Calculated properties

Mg2NbPd9 [P4/mmm, tetragonal] | r2SCAN meta-GGA | bulk modulus 159 GPa
Zr3C2O [C2/m, monoclinic] | r2SCAN meta-GGA | interband ε2 (3 eV) 5.0 | interband ε2 (5 eV) 8.8
Ra2H2S [P-3m1, trigonal] | r2SCAN+rVV10 | mean electron effective mass 0.66 m_e
Ba2Au4Sn3Ge [P-4m2, tetragonal] | r2SCAN meta-GGA | states at the Fermi level 0.42 per eV per atom
LaMgGa4 [P6/mmm, hexagonal] | r2SCAN meta-GGA | mean Bader basin volume (La) 24.1 Å³ | mean Bader basin volume (Mg) 6.6 Å³ | mean Bader basin volume (Ga) 22.9 Å³
RbMnPaS3 [Cmcm, orthorhombic] | r2SCAN+rVV10 | electrons per atom (filled shells, Rb 4p) 6.0 | band centre from the Fermi level (filled shells, Rb 4p) -12.23 eV | electrons per atom (filled shells, Mn 3d) 5.5 | band centre from the Fermi level (filled shells, Mn 3d) -3.01 eV | electrons per atom (filled shells, Pa 6d) 2.7 | electrons per atom (filled shells, Pa 5f) 1.8
C13HF9N2 [P-1, triclinic] | r2SCAN+rVV10 | electron density of states mass 11 m_e | effective density of conduction states at 300 K 8.6e+20 per cm³ | distance to the next conduction band 0.07 eV | hole density of states mass 25 m_e | effective density of valence states at 300 K 3.2e+21 per cm³ | distance to the next valence band 0.00 eV
RhSeCl [P3m1, trigonal] | r2SCAN+rVV10 shifted to the HSE06 gap | refractive index at 589 nm (across c) 3.56 | refractive index at 589 nm (along c) 2.95
TiAgIn2 [P4/mmm, tetragonal] | r2SCAN meta-GGA | formation energy -0.13 eV/atom
Cs2Tl3AgF12 [R-3m, rhombohedral] | r2SCAN + SOC | valence spin splitting 0.00 meV | valence spin splitting coefficient α 0.00 eV Å | conduction spin splitting 0.00 meV | conduction spin splitting coefficient α 0.00 eV Å
RbAgUS3 [Cmcm, orthorhombic] | HSE06 hybrid DFT | theoretical least direct gap 2.54 eV
Ba3LaSe4 [Cmmm, orthorhombic] | r2SCAN+rVV10 | reflectance (450 nm) 16 % | reflectance (550 nm) 11 % | reflectance (633 nm) 8 % | reflectance (650 nm) 7 %
Na2AuBi [Cmcm, orthorhombic] | r2SCAN+rVV10 shifted to the HSE06 gap | theoretical onset above band gap 0.18 eV | onset of direct absorption at 10 per μm 0.97 eV | direct absorption at 589 nm 51 per μm | efficiency of an ideal solar cell 0.5 μm thick by direct absorption 19.2 %
MnSnVCl6 [P-31c, trigonal] | r2SCAN+U+rVV10 | nearest neighbours (V–Cl) 2.49 Å | nearest neighbours (Mn–Cl) 2.53 Å | nearest neighbours (Sn–Cl) 2.84 Å
Cu3Au-type MnPt3 | r2SCAN meta-GGA | wavelength (dip in reflectance) 580 nm | reflectance (dip in reflectance) 54 %
SrCuOSe [P63mc] | r2SCAN meta-GGA | bulk modulus 63 GPa
C11H16ClNO2 [P-1, triclinic] | r2SCAN+rVV10 | electrons per atom (filled shells, N 2p) 3.1 | band centre from the valence band top (filled shells, N 2p) -6.28 eV | electrons per atom (filled shells, Cl 3p) 5.7 | band centre from the valence band top (filled shells, Cl 3p) -0.29 eV
Ni8Rh2Zn [C2/m, monoclinic] | HSE06 hybrid DFT | theoretical band gap 0.00 eV
CaTi2O5 [Cmcm, orthorhombic] | r2SCAN meta-GGA | mean Bader basin volume (Ca) 12.7 Å³ | mean Bader basin volume (Ti) 8.0 Å³ | mean Bader basin volume (O) 17.6 Å³
Cs2CaMnI6 [P-3m1] | r2SCAN+U+rVV10 | electron mass (in the ab plane) 1.9 m_e | electron mass (along c) 5.9 m_e
Ni(IO3)2·4H2O [P21/c] | r2SCAN+rVV10 | sizes of spin moments (with spin-orbit coupling, Ni) 1.68 μB | net spin moment (with spin-orbit coupling) 2.00 μB per formula unit
beta1-NiZn [P4/mmm, tetragonal] | r2SCAN meta-GGA | volume 11.6 Å³/atom; vs measured: volume = 12.19 Å³/atom (diffraction)
Sr3Pd2Zn [Pnma, orthorhombic] | r2SCAN meta-GGA | states at the Fermi level 0.51 per eV per atom
MgMo2O2(PO4)2 [P1, triclinic] | r2SCAN+U | bulk modulus 90 GPa